DFT results

Q: What does DFT (PBE) give for NaLuTi2O6 (space group Amm2) (at 2.5 GPa)?
A: The volume is 12 Å³/atom.

Q: What does PET-OMAD-S (machine-learned potential) give for Ge₂SiN₄ (space group No. 6) (+1% strain applied along the [010] axis)?
A: The volume is 12 Å³/atom.

Task: estimate the DFT (PBEsol) result for TaCu (space group No. 166).
Answer: volume 15 Å³/atom

Q: What does DFT (PBE) give for NbIr3 (space group Pm-3m)?
A: The volume is 15 Å³/atom.
Experiment gives it a volume of 14.72 Å³/atom (diffraction).

Q: What does AM05 give for rock-salt germanium(II) selenide (space group No. 225) (+3% (001) biaxial strain)?
A: The volume is 23 Å³/atom.
When unstrained GeSe (Pnma) is measured, the volume is 22.57 Å³/atom (diffraction).

Task: estimate the DFT (PBEsol) result for CrGeO₃ (space group No. 148) (remark: doubtful: it relaxed to a cell whose proportions differ from the given one's by over 8%).
Answer: volume 13 Å³/atom

Task: estimate the DFT (PBEsol) result for CdNaO2 (space group P4/mmm).
Answer: volume 12 Å³/atom

Task: estimate the r2SCAN meta-GGA result for SrSnBi₂ (space group No. 139) (+1.6% strain applied along the [110] axis).
Answer: volume 32 Å³/atom

Task: estimate the PW91 result for PdNiSi₂ (space group No. 11) (-0.75% (001) biaxial strain).
Answer: volume 14 Å³/atom

Task: estimate the AM05 result for Sn₂SiGeO₈ (space group No. 47) (-1% (001) biaxial strain).
Answer: volume 11 Å³/atom

Task: estimate the PET-OMAD-S (machine-learned potential) result for B20 PtAl.
Answer: volume 14 Å³/atom

Task: estimate the PET-OMat-S (machine-learned potential) result for V₅CN₄ (space group No. 87).
Answer: volume 9 Å³/atom